Calculated properties

With r2SCAN meta-GGA, we obtain for SnCo7FeTa3 (R3m) a calculated band gap of 0.00 eV. With r2SCAN meta-GGA, we obtain for Mg4CsSbAs2 (P4/mmm) ((100) in-plane biaxial strain of +2%, no out-of-plane cell relaxation) a calculated band gap of 1.36 eV. Calculations on GaIn3Se3S (Cm) (-1% (100) biaxial strain) with r2SCAN0 yield a calculated band gap of 2.43 eV. With DFT (PBEsol), we obtain for Li2PtCl6 (Fm-3m) a calculated band gap of 1.49 eV. With PBEsol+SOC, we obtain for Pd2CuSn (Fm-3m) a calculated band gap of 0.00 eV. With r2SCANh, we obtain for Al2GaIn2P5 (I-4m2) a calculated band gap of 2.32 eV. With r2SCAN meta-GGA, we obtain for AlCu2Pt2Ti3 (Pmm2) a calculated band gap of 0.00 eV. Calculations on Ga3NiZr2 (R-3m) with mBEEF yield a calculated band gap of 0.00 eV. Measurements on Mo (Im-3m) find a band gap of 0 eV (a metal, no gap). With M06-SX, we obtain for Mo a calculated band gap of 0.00 eV. Calculations on CrSbF6 (R-3) (lattice fixed to that of MoSbF6) with DFT (PBEsol) yield a calculated band gap of 1.55 eV. Calculations on TaFePb2O6 (Pmm2) with HSE06 hybrid DFT (remark: not the ground state) yield a calculated band gap of 2.12 eV. With HSE06 hybrid DFT, we obtain for CoFeY2Ge4 (C2) (+2.25% (001) biaxial strain) a calculated band gap of 0.00 eV. With DFT-LDA, we obtain for TaScO4 (Cmmm) (+2% axial strain in the [010] direction) a calculated band gap of 2.54 eV. Calculations on C32H34N2O2S2 (P-1) with DFT-LDA yield a calculated band gap of 0.60 eV. Calculations on AgRbSiBr6 (P312) with PBEsol+D3(BJ) yield a calculated band gap of 1.39 eV. Calculations on CdHg2Zn3Se6 (Pmm2) with HSE06 hybrid DFT yield a calculated band gap of 1.16 eV. With HSE12s, we obtain for Bi2LuLa (P4/mmm) a calculated band gap of 0.00 eV. Calculations on MoNbS4 (R3m) (pressurized to 1.5 GPa) with r2SCAN+rVV10 yield a calculated band gap of 0.00 eV. Calculations on Li2MgSiS2Se2 (C2) with MS0 yield a calculated band gap of 3.63 eV. With HSE12s, we obtain for Sn2Si2CGe3 (Cmm2) a calculated band gap of 0.00 eV. With OFR2, we obtain for BiAlSr2O6 (I4/m) a calculated band gap of 0.98 eV. Calculations on AlMn2 (I4/mmm) (+0.5% (110) biaxial strain) with HSE06 hybrid DFT yield a calculated band gap of 0.00 eV. With r2SCAN meta-GGA, we obtain for VSiGe (P3112) a calculated band gap of 0.00 eV. With r2SCAN+rVV10, we obtain for CrTa2Te6 (C2/m) a calculated band gap of 0.00 eV.